First-principles data

Calculations on KLiMn$_3$Se$_6$ in C2 (at 12 GPa) with r2SCAN yield a density of states N(E) averaged over approximately E$_F$ ± 0.4 eV of 0.399 states/eV per atom, a DOS spin polarization near E$_F$ of -48.94 % and a largest local spin magnetic moment μ$_{spin}$ of 3.147 Bohr magnetons. With optB86b-vdW, we obtain for TaW$_3$Se$_4$Te$_4$ in P3m1 a density of states N(E) averaged over approximately E$_F$ ± 0.4 eV of 0.230 states/eV per atom. Calculations on NbW3S2Se6 in P3m1 (+1.2% biaxial strain in the (0001) plane) with vdW-DF yield a density of states N(E) averaged over approximately E$_F$ ± 0.4 eV of 0.226 states/eV per atom. With PBE, we obtain for In3Al3P3Sb2As in P1 a density of states N(E) averaged over approximately E$_F$ ± 0.4 eV of 0.037 states/eV per atom and a ΔE vs. Pmm2 order of -4.499 meV atom⁻¹. Calculations on Cu$_2$PBr in P$\bar{6}$m2 (at 2 GPa) with optB88-vdW yield a density of states N(E) averaged over approximately E$_F$ ± 0.4 eV of 0.356 states/eV per atom. With rSCAN, we obtain for Ti$_3$CN$_2$ in P2$_1$/m (biaxial ε$_∥$ = -3%, (001) plane) a density of states N(E) averaged over approximately E$_F$ ± 0.4 eV of 0.335 states/eV per atom. With LDA, we obtain for LiAuSb in P4/nmm a density of states N(E) averaged over approximately E$_F$ ± 0.4 eV of 0.478 states/eV per atom. Calculations on ZrMn$_4$Al$_8$ in I4/mmm (at 8 GPa) with LAK yield a density of states N(E) averaged over approximately E$_F$ ± 0.4 eV of 0.450 states/eV per atom. Calculations on BaSr$_2$Nb$_3$O$_9$ in P4/mmm (biaxial ε$_∥$ = -0.75%, (001) plane) with PBEsol (remark: doubtful) yield a density of states N(E) averaged over approximately E$_F$ ± 0.4 eV of 0.232 states/eV per atom and a strain energy of 1.964 meV atom⁻¹. Calculations on VMn$_3$O$_8$ in R$\bar{3}$m (+1.5% uniaxial deformation along [11$\bar{2}$0]) with PBE+D3(BJ) yield a density of states N(E) averaged over approximately E$_F$ ± 0.4 eV of 0.303 states/eV per atom, a largest local spin magnetic moment μ$_{spin}$ of 2.901 Bohr magnetons, a strain energy of 2.094 meV atom⁻¹ and a uniaxial normal stress (compression negative) of 4.345 GPa. With TPSS, we obtain for TiFe6Ge6 in P6/mmm a density of states N(E) averaged over approximately E$_F$ ± 0.4 eV of 0.753 states/eV per atom, a DOS spin polarization near E$_F$ of -11.00 % and a largest local spin magnetic moment μ$_{spin}$ of 2.042 Bohr magnetons. When TiFe6Ge6 (P6/mmm) is measured, the ordered moment is 1.68 μB (for Fe, 2 K, powder neutron diffraction). With PBE, we obtain for Ru$_3$AuAlB$_7$ in Pm (biaxial ε$_∥$ = +2%, (001) plane) a density of states N(E) averaged over approximately E$_F$ ± 0.4 eV of 0.299 states/eV per atom.